Formula & Symmetry & Functional & Average volume per atom [A^3/atom] & experiment \\
\hline
Be2YN2Br & P-6m2 & PET-OMat-S (machine-learned potential) & 12 & - \\
Cs2ZrF6 & #164 & SevenNet-0+D3(BJ) (machine-learned potential) & 20 & volume = 19.81 Å³/atom (diffraction) \\